First-principles data

## LuTiSi₂O₇ (C2/c)
DFT (PBEsol) results
formation energy: -3.04 eV per atom

## MgCdZn₂S₄ (Cm)
SevenNet-0 (machine-learned potential) results
volume: 22.4 Å³ per atom

## YGa₃N₄ (Pm-3m)
SevenNet-0 (machine-learned potential) results
formation energy: -0.36 eV per atom

## NbPO₅ (P4/nmm)
DFT (PBEsol) results
calculated smallest direct gap: 3.448 eV

## Li2MgPb (P63/mmc)
DFT (PBEsol) results
formation energy: -0.26 eV per atom

## Zr4AlSiC2 (Pm), at 20 GPa
CHGNet 0.3.0 (machine-learned potential) results
volume: 14.7 Å³ per atom

## HfZr6CN6 (Cm)
PET-MAD-S 1.6 (machine-learned potential) results
bulk modulus: 208 GPa

## Gd₃CeO₄ (Amm2), 5 GPa
DFT (PBE) results
volume: 19.0 Å³ per atom

## Rb₄NCl (C2/m), -2.4% (001) biaxial strain
DFT (PBEsol) results
longest distance from N to its first shell of neighbours: 2.876 Å
strain normal to the (001) plane: 0.999 %

## PrOCl (P4/nmm), -3% (001) biaxial strain
DFT-LDA results
lattice constant a: 3.799 Å
lattice constant c: 6.921 Å
density: 6.395 g/cm³
mean distance to the nearest neighbour: 2.510 Å
shortest distance from O to its first shell of neighbours: 2.270 Å
longest distance from O to its first shell of neighbours: 2.270 Å
observed: unstrained PrOCl (PbFCl type, P4/nmm): a = 4.051, c = 6.81 Å

## K₂AuF₄ (C2/m)
PBE+D3(BJ) results
calculated band gap: 0.00 eV

## GeBi2Te4, sheet, +1% biaxial strain in its plane
PET-OMAD-S (machine-learned potential) results
energy relative to the unstrained cell: 0.991 meV/atom
mean in-plane stress, positive in tension: 0.691 N/m

## NbTiC2 (R-3m)
DFT (PBE) results
volume: 10.7 Å³ per atom

## gamma''-FeN, +1% (001) biaxial strain
AM05 results
density of states within about 0.2 eV of the Fermi level: 0.688 states/eV per atom
mean Fermi velocity: 3.523 10⁵ m/s

## HgAl2SiO6 (P-3m1)
MACE-MPA-0+D3(BJ) (machine-learned potential) results
lowest optical phonon at the zone centre (negative if imaginary): 41.17 cm⁻¹

## Mn2P (P-62m), no spin
r2SCAN meta-GGA results
calculated band gap: 0.00 eV
observed: Mn2P (P-62m): band gap 0 eV (a metal, no gap)